formula, symmetry, case, functional, remark, result, measured
Sc2InGaN4, R-3m, -, PET-OMat-S+D3(BJ) (machine-learned potential), -, energy of formation -1.04 eV per atom, -
Ta2Ru, P-3m1, -, DFT-r2SCAN, -, "resistivity times mean free path, ρλ (along c) 13.14 10⁻¹⁶ Ω m²; energy relative to the I4/mmm structure -1.93 meV/atom", -
ScInN2, Pmm2, -, DFT-r2SCAN, -, lowest optical phonon at the zone centre (negative if imaginary) 97.08 cm⁻¹; mean lattice thermal conductivity at 300 K 11.61 W/(m K); mean lattice thermal conductivity at 300 K with a single isotope of each element 11.62 W/(m K), -
ZrNi5, Cmmm, +0.8% strain applied along the [010] axis, HISS, -, "density of states within about 0.2 eV of the Fermi level 0.310 states/eV per atom; energy relative to the unstrained cell 0.333 meV/atom; uniaxial stress, positive in tension 1.141 GPa", -
CdSbSe3, R-3, -, r2SCAN+D3(BJ), -, volume 27.6 Å³ per atom, -
ZnCdN12, P1, -, DFT-PBEsol, -, transverse speed of sound in a polycrystal 1.443 km/s; elastic Debye temperature 194.3 K, -
Li3Tl, Fm-3m, -, PET-OMAD-S (machine-learned potential), -, volume 17.9 Å³ per atom, volume 18.55 Å³/atom (diffraction)
TaNb2N, Cmmm, -, DFT-r2SCAN, without LO-TO splitting, top optical phonon 686 cm⁻¹, -
gamma TiAl, -, -, DFT-HSE06, -, lowest optical phonon at the zone centre (negative if imaginary) 277.3 cm⁻¹, -
SnPb4Se2Te3, R3m, -, AM05, doubtful: it includes the strain energy of another functional's geometry, energy of formation -0.46 eV per atom, -
Sr4SnSe5, R-3m, -, PBEsol0, -, bulk modulus 49 GPa, -
LiAlSe2, P-3m1, -, B1WC, -, calculated smallest direct gap 3.469 eV, "LiAlSe2 (Pna21): band gap 3.6 eV (powder, optical band gap)"
MgPbP2O8, C2/m, -, WC, doubtful, mean electron mass 0.85 electron masses, -
MnGa2Se4, I-4, -3.6% biaxial (001) strain at constant perpendicular cell length, B3LYP, -, "largest spin moment on one atom 4.464 μB; energy relative to the unstrained cell 16.89 meV/atom; mean in-plane stress, positive in tension -3.012 GPa", "unstrained MnGa2Se4 (I-4): ordered moment 4.8 μB (for Mn, neutron powder diffraction at 4.2 and 3 K)"
LaLuS2F2, C2/m, -, DFT (LDA), doubtful: it includes the strain energy of another functional's geometry, energy of formation -3.15 eV per atom, -
MgCN2, I-4m2, -, DFT-r2SCAN, -, calculated smallest direct gap 4.606 eV, -
Ti2Ru3IrAl2, P4/mmm, -, DFT (LDA), -, volume 13.4 Å³ per atom, -
CaZn2GaSi, I4mm, using the SrZn2GaSi cell parameters, DFT-r2SCAN, without LO-TO splitting, top optical phonon 328 cm⁻¹, -
SrSnSe2, Cm, -, DFT (LDA), doubtful: it includes the strain energy of another functional's geometry, energy of formation -1.25 eV per atom, -
Sc2SnS4, C2/m, -, r2SCAN+SOC, -, hole mass (harmonic mean over directions) 0.546 m_e, -
Na3LiCl4, Imm2, -, DFT-PBEsol, -, volume 25.0 Å³ per atom, -
Ge7Si3, R3m, -, PET-OMAD-S (machine-learned potential), without LO-TO splitting, top optical phonon 457 cm⁻¹, -
Ti2Rh4SiGe, Cmmm, -0.75% equibiaxial strain in (001), HISS, -, volume 13.4 Å³ per atom, -
CaAgZnAl2, Imm2, using the SrAgZnAl2 cell parameters, DFT-PBEsol, -, resistivity at 300 K 16.7 μΩ cm, -
monoclinic Ba2BiTaO6, -, -, MACE-MPA-0 (machine-learned potential), -, volume 16.3 Å³ per atom, -
Pb2Ge2STe3, R3m, -, SevenNet-0 (machine-learned potential), -, energy of formation -0.26 eV per atom, -
Sr2TiPbO6, Fm-3m, using the Ba2TiPbO6 cell parameters, DFT-PBEsol, without LO-TO splitting, top optical phonon 736 cm⁻¹, -
Be2SeTe, I-42d, -, DFT-r2SCAN, -, volume 19.9 Å³ per atom, -
C15 TiCo2, Fd-3m, -, PET-MAD-S 1.6 (machine-learned potential), without LO-TO splitting, top optical phonon 401 cm⁻¹, -
Ba3SrAg4Se6, Cm, -, DFT-HSE06, -, mean distance from Ba to its 11 nearest neighbours 3.533 Å; mean distance from Sr to its 11 nearest neighbours 3.417 Å, -
LiScSn2O6, R3, -1.2% uniaxial strain along [0001], DFT-HSE06, -, lattice constant a 5.308 Å; lattice constant c 13.95 Å; density 5.636 g/cm³; mean distance to the nearest neighbour 2.034 Å; shortest distance from Li to its first shell of neighbours 2.064 Å; longest distance from Li to its first shell of neighbours 2.064 Å, -
NaBaBi, P4/nmm, -, DFT-PBEsol, -, bulk modulus 25 GPa, -